{"formula": "potassium tetrabromopalladate(II)", "sg": "P4/mmm, No. 123", "xc": "PBE0@PBE", "theoretical energy gap [eV]": 3.27, "measured": "optical gap = 1.82 eV (single crystal, 8 K, optical absorption)"}
{"formula": "Al3P2Sb", "sg": "I-4m2, No. 119", "xc": "GW (G₀W₀@PBE)", "theoretical energy gap [eV]": 1.67}
{"formula": "GaAu", "sg": "P4/nmm, No. 129", "xc": "LDA", "theoretical energy gap [eV]": 0.00, "measured": "GaAu (B31, Pnma): band gap = 0 eV (a metal, no gap)"}
{"formula": "AgAuSn2", "sg": "P-3m1, No. 164", "xc": "PBEsol", "theoretical energy gap [eV]": 0.00}
{"formula": "2H-LiNbS2", "sg": "P63/mmc, No. 194", "case": "at p = 12 GPa", "xc": "GW (G₀W₀@PBE)", "theoretical energy gap [eV]": 1.04}
{"formula": "rocksalt barium selenide", "sg": "Fm-3m, No. 225", "xc": "LDA+SOC", "theoretical energy gap [eV]": 1.58, "measured": "band gap = 3.6 eV"}
{"formula": "rocksalt hafnium carbide", "xc": "rSCAN", "theoretical energy gap [eV]": 0.00}
{"formula": "vanadium monoselenide", "sg": "P63/mmc, No. 194", "case": "same cell size and shape as NiSe", "xc": "HSE03", "theoretical energy gap [eV]": 0.00}
{"formula": "zincblende aluminum arsenide", "case": "at p = 1 GPa", "xc": "GW (G₀W₀@PBE)", "theoretical energy gap [eV]": 2.01, "measured": "AlAs (F-43m) at ambient pressure: band gap = 2.16 eV (298 K)"}
{"formula": "lanthanum scandate", "sg": "P-6m2, No. 187", "case": "same cell size and shape as LaYO3", "xc": "HSEsol", "theoretical energy gap [eV]": 2.83, "measured": "unstrained LaScO3 (Pnma): band gap = 6.0 eV (onset of optical conductivity)"}
{"formula": "Sr2ZnN2", "sg": "I4/mmm, No. 139", "xc": "mBJ", "theoretical energy gap [eV]": 1.64}
{"formula": "NaCl-type strontium selenide", "xc": "optB86b-vdW", "theoretical energy gap [eV]": 2.15, "measured": "band gap = 3.81 eV (single crystal, optical spectra)"}
{"formula": "alpha-yttrium dicarbide", "case": "uniaxially strained by -3% along [001], zero transverse strain", "xc": "PBEsol", "theoretical energy gap [eV]": 0.00, "measured": "unstrained YC2 (I4/mmm): band gap = 0 eV (a metal, no gap)"}
{"formula": "HfTiN2", "sg": "P-6m2", "case": "on the lattice of HfZrN2", "xc": "r2SCAN", "theoretical energy gap [eV]": 0.00}
{"formula": "antifluorite Na2Se", "sg": "Fm-3m", "case": "-1% biaxial strain in the (110) plane", "xc": "GW (G₀W₀@PBE)", "theoretical energy gap [eV]": 3.65}
{"formula": "ordered Mg0.5Hg0.5S", "sg": "P-4m2, No. 115", "case": "same cell size and shape as CdHgS2", "xc": "HSE06@PBE", "theoretical energy gap [eV]": 1.97}